| Crystal | Space group | Theory | ΔEf [eV/atom] | experiment |
|---|---|---|---|---|
| Rb(H2SeO3)(HSeO3) | P212121 | vdW-DF3-opt2 | -1.13 | - |
| Mo2BC | Cmcm | B3LYP | -0.16 | - |
| B2 ScPt | Pm-3m | AM05 | -1.17 | formation enthalpy -209.6 kJ/mol, or -1.086 eV/atom |
| 2H-WSe₂ | #194 | optB88-vdW | -0.54 | formation enthalpy -190.2 kJ/mol (298.15 K, third-law evaluation of vapour pressures at 1173-1423 K, uncertainty 10 kJ/mol, Knudsen effusion) |
| RbBO2 | R-3c | HSE06+D3 | -2.41 | formation enthalpy -971 kJ/mol, or -2.516 eV/atom (298 K) |
| Cl1 K1 | - | revTPSS | -2.02 | formation enthalpy -436.75 kJ/mol (298.15 K) |
| Cu1 Dy1 Ge1 | #186 | r²SCAN+D4 | -0.77 | - |
| double perovskite La₂MgTiO₆ | - | RPBE | -3.07 | - |